First-principles data

Task: estimate the GGA-PBE result for In₂AlSb₃ (I4̄m2, #119).
Answer: theoretical density 5.022 g/cm3, mean nearest-neighbour distance 2.792 Å, lattice parameter along the a axis 4.595 Å, lattice parameter c 19.48 Å and average of the 4 shortest interatomic distances from the Sb site 2.814 Å

Task: estimate the RPBE result for ordered Ge₀.₂₅Si₀.₇₅O₂ (C2, #5).
Answer: directional harmonic mean hole mass ⟨1/mh*⟩⁻¹ 2.430 m_0

Q: What does GW (G0W0@PBEsol) give for HfZrO4 (P-4m2)?
A: The computed energy gap is 6.03 eV.

Task: estimate the GGA-PBEsol result for ordered Ga₀.₅In₀.₅N (P4̄m2, #115) (at 1.5 GPa).
Answer: average volume per atom 13.2 Å3/atom

Experimentally, YAlO3 (perovskite, Pnma) has a formation enthalpy of -1813.4 kJ/mol, or -3.7589 eV/atom (298 K).
Q: What does LAK give for cubic perovskite yttrium orthoaluminate (remark: doubtful: it includes the strain energy of another functional's geometry)?
A: The enthalpy of formation is -3.55 eV/atom.

Q: What does GGA-PBEsol give for W₃Nb₅ (Cmm2, #35)?
A: The DOS near EF (about ±0.2 eV) is 0.865 states/eV per atom.

Task: estimate the GGA-PBEsol result for ordered GaP₀.₅As₀.₅ (P3m1, #156) (+1.5% biaxial strain in the (0001) plane).
Answer: lattice parameter along the a axis 3.967 Å, lattice parameter c 6.412 Å, theoretical density 4.662 g/cm3, mean nearest-neighbour distance 2.396 Å, shortest As–neighbor distance in the first coordination shell 2.441 Å and maximum first-shell As–neighbour separation r_max 2.459 Å

In experiments on KYS2 (R-3m), the band gap is 4.01 eV (doped, band edge in photoluminescence excitation).
Task: estimate the HSE06@PBE result for KYS₂ (R3̄m, #166) (+1% uniaxial strain along [11-20]).
Answer: computed energy gap 3.41 eV

Measurements on unstrained Sr2RuO4 (I4/mmm) find a volume of 13.64 Å³/atom (diffraction).
Q: What does GGA-PBE give for layered perovskite distrontium ruthenate (+1.6% biaxial strain in the (001) plane)?
A: The average volume per atom is 14.1 Å3/atom.

Q: What does PBE+D3(BJ) give for SnSeTe (P3m1) (-2% biaxial strain in the (0001) plane) (remark: doubtful)?
A: The maximum first-shell Te–neighbour separation r_max is 3.331 Å and the ε⊥ (normal to the (0001) plane) is 4.730 %.

Q: What does GGA-PBE give for La₂YLuO₆ (Pm, #6) (-3% uniaxial strain along [001])?
A: The energy relative to the unstrained structure is 2.822 meV atom⁻¹ and the tension-positive uniaxial stress is -2.383 GPa.

Task: estimate the LDA result for AlIn₂N₃ (Cmcm, #63).
Answer: electron effective mass 0.10 m_0

Q: What does r²SCAN give for CuAlTi₂O₆ (R3, #146) (-2.25% biaxial strain in the (0001) plane) (remark: doubtful)?
A: The directional harmonic mean hole mass ⟨1/mh*⟩⁻¹ is 4.002 m_0.

Experimentally, unstrained TiCu (P4/nmm) has a volume of 14.22 Å³/atom (diffraction).
Q: What does LDA give for γ-TiCu (+1.5% biaxial strain in the (110) plane)?
A: The average volume per atom is 13.6 Å3/atom.

Experiment gives unstrained PbSe (Fm-3m) a band gap of 0.27 eV (approximate).
Task: estimate the optB88-vdW result for lead selenide (PbSe) (Fm3̄m, #225) (on the lattice of PbS).
Answer: computed energy gap 0.31 eV

As measured, Co (P63/mmc) at ambient pressure has a saturation moment per atom of 1.72 μB (extrapolated to 0 K).
Task: estimate the LDA result for hcp Co (P63/mmc) (at 5 GPa).
Answer: magnetic moment 1.52 μB per atom